Computed values

We ran PBE on WSSe (#156) and found that its computed smallest direct gap is 0.618 eV. In the lab, WSSe (alloy, P63/mmc) shows an optical gap of 1.77 eV (1 layer, micro-photoluminescence peak).

We ran EAM (force field) on fcc Ti and found that its shear modulus (Hill average) is 34.03 GPa, its Young's modulus (Hill average) is 91.55 GPa, its elastic constant C11 is 119.9 GPa, its elastic constant C12 is 87.84 GPa and its elastic constant C44 is 56.00 GPa. In the lab, Ti (hexagonal, P63/mmc) shows a shear modulus of 44 GPa. In the lab, Ti (α (hcp), P63/mmc) shows a Young's modulus of 107 GPa (298 K).

When Na3SbO4 (#218) (-1% isotropic strain within the (111) plane) is calculated with r²SCAN, the hole mass (harmonic mean over directions) is 3.108 m_e.

We ran SevenNet-l3i5 (machine-learned potential) on Pd6InBBi (#174) and found that its volume is 16.1 Å³ per atom.

When β-GaSe (P63/mmc) (-1% biaxial strain in the (0001) plane) is calculated with LDA, the volume is 23.3 Å³ per atom. As measured, unstrained GaSe (P63/mmc) has a volume of 24.24 Å³/atom (diffraction).

When TaMoS2Se2 (#187) is calculated with LDA, the density of states within about 0.2 eV of the Fermi level is 0.490 states/eV per atom.

When SnSi3 (P3m1) is calculated with PBE, the volume is 24.0 Å³ per atom.

We ran PET-OMAD-S (machine-learned potential) on K2Si2O5 (#88) (-2% isotropic strain within the (110) plane) and found that its energy relative to the unstrained cell is 2.170 meV/atom and its mean in-plane stress, positive in tension is -0.940 GPa.

When V3CdN (#221) is calculated with SevenNet-0 (machine-learned potential), the lowest optical phonon at the zone centre (negative if imaginary) is 80.81 cm⁻¹.

When PbCdTe2 (R-3m) is calculated with PBE, the lattice constant a is 4.480 Å, the lattice constant c is 21.87 Å, the density is 7.531 g/cm³ and the mean distance to the nearest neighbour is 3.121 Å.

When WCrO6 (#123) is calculated with PBEsol, the density of states within about 0.2 eV of the Fermi level is 0.429 states/eV per atom, the shear modulus (Hill average) is 119.6 GPa, the Young's modulus (Hill average) is 307.1 GPa, the elastic constant C11 is 591.6 GPa, the elastic constant C12 is 57.67 GPa and the elastic constant C13 is 59.70 GPa.

When Ag2Mn2TeO6 (#12) is calculated with PBE+U, the largest spin moment on one atom is 4.610 μB.

When a sheet of GeTe (-0.5% biaxial strain in its plane) is calculated with PBEsol, the electron affinity is 3.48 eV.

We ran MACE-MPA-0 (machine-learned potential) on Ni2AlAs (Pmn21) and found that its volume is 13.5 Å³ per atom.

When Be3HgO4 (#38) is calculated with HSEsol, the computed band gap is 2.54 eV.

We ran PBEsol on Fe4PtNi3 (#12) and found that its net magnetic moment is 1.59 μB per atom.